Crystal	Symmetry	System	experimental value	Functional	Remark	Result
In3Al3P5Bi	Cm	-	-	hybrid DFT (HSE06)	-	mean distance between the bismuth site and the 4 closest atoms 2.686 Å
lutetium oxysulfide (Lu2O2S)	P-3m1, trigonal	at the lattice parameters of Sc2O2S	unstrained Lu2O2S (P-3m1): band gap 4.48 eV (powder, diffuse reflectance)	DD-RSH-CAM	-	calculated energy gap 5.11 eV
Sc2NbZn	P4/mmm	-	-	TPSS	-	DOS near EF (about ±0.2 eV) 0.859 states/eV per atom; mean Fermi speed 3.007 10⁵ m/s
Cs2LiIrCl6	P-3m1, trigonal	-	-	DFT-PBEsol	-	cell volume per atom 26.5 Å3/atom
PdCu2	I4/mmm	-	-	DFT-PBEsol	-	DOS near EF (about ±0.2 eV) 0.280 states/eV per atom; mean Fermi speed 8.517 10⁵ m/s; ħω_p (directional average) 6.574 eV; in-plane Drude plasma frequency 6.311 eV; unscreened plasma frequency along c 7.070 eV; direction-averaged ρλ 9.867 10⁻¹⁶ Ω m²
ordered Sr0.5Ca0.5NbNO2	I4mm, tetragonal	-	-	hybrid DFT (HSE06)	doubtful	me* 0.63 m0
SbAlF6	R-3, rhombohedral	-	-	DFT-PBEsol	-	cell volume per atom 14.3 Å3/atom
Nb4W2Mo3	P-3m1, trigonal	-	-	DFT-PBEsol	-	bulk modulus B 244 GPa
AlBN2	P-4m2	at 6 GPa	-	hybrid DFT (HSE06)	-	calculated minimum direct band gap 4.522 eV
hafnium oxide (HfO2)	C2/m, monoclinic	-	HfO2 (P21/c): volume 11.53 Å³/atom (diffraction)	AM05	-	cell volume per atom 14.4 Å3/atom
CaFeS2O8	C2/m, monoclinic	-	-	AM05+U+SOC	doubtful	orientationally averaged effective hole mass (harmonic average) 8.508 m0
ordered Hg0.2Zn0.8Te	R3m, rhombohedral	pressurized to 2 GPa	-	hybrid DFT (HSE06)	-	volume change -3.916 %
NiSn	P2_13, cubic	-	NiSn (P63/mmc): volume 18.18 Å³/atom (diffraction)	optB88-vdW	-	cell volume per atom 16.8 Å3/atom
Si2Al3	R-3m, rhombohedral	at the lattice parameters of Ga2Al3	-	DFT-PBEsol	-	DOS near EF (about ±0.2 eV) 0.414 states/eV per atom; ħω_p (directional average) 11.66 eV; in-plane Drude plasma frequency 11.76 eV; unscreened plasma frequency along c 11.45 eV; direction-averaged ρλ 5.314 10⁻¹⁶ Ω m²; ab-plane ρ × λ 5.266 10⁻¹⁶ Ω m²
GeSi3C3Sn	Cm, monoclinic	-	-	DFT-PBEsol	-	Debye temperature ΘD from the average sound velocity 651.5 K
Sc4TiVPd6	C2/m, monoclinic	-	-	AM05	doubtful: it includes the strain energy of another functional's geometry	ΔEf -0.63 eV/atom